Crystal  Space group  Case  Method  Remark  Result  observed
Tl₂MgCa  Fm3̄m, no. 225  -  MS2  doubtful: it includes the strain energy of another functional's geometry  formation energy -0.35 eV/atom  -
CdPbGeO4  Pmc21  -  PBEsol  -  formation energy -0.97 eV/atom  -
Rh4NiRuAl6  I4/mmm  -  r2SCAN  -  density of states within about 0.4 eV of the Fermi level 0.293 states/eV per atom  -
Ga₇P₅As₂  R3m, no. 160  -  r²SCAN+D3(BJ)-ATM+SOC  -  theoretical band gap 1.41 eV  -
SnPbSSe  R3̄m, no. 166  under biaxial strain of -3% in the (0001) plane  OFR2  -  theoretical band gap 0.00 eV  -
Mg2C3  Pnnm  +2.25% shear strain between [001] and [010]  PBEsol  -  energy relative to the unstrained cell 0.458 meV/atom; shear stress 0.520 GPa  -
AlIn₂As₂Sb  P3m1, no. 156  -  r2SCAN  -  volume 28.7 Å³/atom  -
BiKF₆  P312, no. 149  -  r2SCAN  doubtful: it relaxed to a cell whose proportions differ from the given one's by over 8%  lowest optical phonon at the zone centre (negative if imaginary) 36.08 cm⁻¹  -
Fe₂MnRu₆Nb₃  Immm, no. 71  -  HSE06  -  formation energy -0.44 eV/atom  -
PbSnGe₂Te₆  P312, no. 149  -  LDA  -  volume 30.6 Å³/atom  -
Si6CSn2Ge3  C2  -  PBEsol  -  volume 20.5 Å³/atom  -
Y₂SrO₄  Fd3̄m, no. 227  -  PBEsol  -  volume 16.4 Å³/atom  Y2SrO4 (Pnma): volume 14.58 Å³/atom (diffraction)
Hg₃Sb₂AsP₃  P31m, no. 157  -  vdW-DF2  -  formation energy 0.05 eV/atom  -
Sn₂CaSe₃  P3̄m1, no. 164  -  PBEsol  -  shear modulus (Hill average) 30.40 GPa; Young's modulus (Hill average) 76.83 GPa; elastic constant C11 90.99 GPa; elastic constant C12 28.14 GPa; elastic constant C13 41.91 GPa  -
InGeS3  C2/m  -1% biaxial strain in the (001) plane  TASK  -  theoretical smallest direct gap 1.820 eV  -
K₂RbCsCl₄  P2/m, no. 10  -  HSE06  -  electron effective mass 0.44 m_e  -
W₆NbTa  Cmmm, no. 65  -  PBEsol  -  density of states within about 0.2 eV of the Fermi level 0.396 states/eV per atom; shear modulus (Hill average) 131.0 GPa; Young's modulus (Hill average) 341.7 GPa; Poisson's ratio (Hill average) 0.304; longitudinal speed of sound in a polycrystal 5.114 km/s; transverse speed of sound in a polycrystal 2.714 km/s  -
Zn₂Be₃Se₅  R3m, no. 160  -  MACE-MPA-0+D3(BJ) (machine-learned potential)  -  volume 19.3 Å³/atom  -
Hf2GaN  R3m  at 2.5 GPa  r2SCAN  -  density of states within about 0.2 eV of the Fermi level 0.316 states/eV per atom; mean Fermi velocity 5.647 10⁵ m/s; Drude plasma energy (mean over directions) 4.427 eV; Drude plasma energy (in the basal plane) 4.871 eV; Drude plasma energy (along c) 3.370 eV; resistivity times mean free path, ρλ (mean over directions) 15.73 10⁻¹⁶ Ω m²  -
inverse Heusler SnRuMn₂  -  under biaxial strain of -0.5% in the (111) plane  BEEF-vdW  -  magnetic moment 1.82 μB/atom  -
CoIrV  P6₃/mmc, no. 194  under biaxial strain of -0.75% in the (0001) plane  HSE06  without LO-TO splitting  highest zone-center phonon 303 cm-1  -
TiSrO₃  R3̄, no. 148  under biaxial strain of -1.5% in the (101̄0) plane  r2SCAN  -  theoretical band gap 4.08 eV  unstrained TiSrO3 (perovskite): band gap 3.2 eV (indirect, approximate)
CuNb₄  Fmmm, no. 69  -  r2SCAN  -  density of states within about 0.2 eV of the Fermi level 0.867 states/eV per atom  -
Mo2WRu3Ni6  C2/m  -1.2% biaxial strain in the (001) plane  PBEsol  without LO-TO splitting  highest zone-center phonon 272 cm-1  -
SnSe₂  Fd3̄m, no. 227  -  HSE06+D3(BJ)  doubtful: it includes the strain energy of another functional's geometry  energy relative to the octahedral (1T) structure 8.14 meV/atom  -
TlNO₃  R3m, no. 160  -  rMS-RPBEl  -  volume 20.7 Å³/atom  TlNO3 (Pnma): volume 15.61 Å³/atom (300 K, diffraction)
AgYSr₂Se₄  P2/m, no. 10  -  HSE06  -  mean distance from Sr to its 6 nearest neighbours 3.094 Å  -
Si3Ge7  R3m  +2% biaxial strain in the (0001) plane, other dimensions held  r2SCAN  -  theoretical band gap 0.43 eV  -
Y₄O₄IBr₃  Cm, no. 8  -  r²SCAN+D3(BJ)  -  electron effective mass 1.21 m_e  -
Pd2Pt2Ge  Pm  -  r2SCAN  -  density of states within about 0.4 eV of the Fermi level 0.527 states/eV per atom; highest zone-centre vibration of the computed cell 258.5 cm⁻¹; energy of mixing from Pd4Ge and Pt4Ge in the Cmmm structure -16.59 meV/atom  -
CaAgRhH6  F-43m  +0.75% uniaxial strain along [001]  DD-r²SCANH  -  theoretical smallest direct gap 5.175 eV  -
NbYO₄  I4₁/amd, no. 141  -  TPSS  doubtful: it includes the strain energy of another functional's geometry  energy relative to the I41/a structure 111.0 meV/atom  -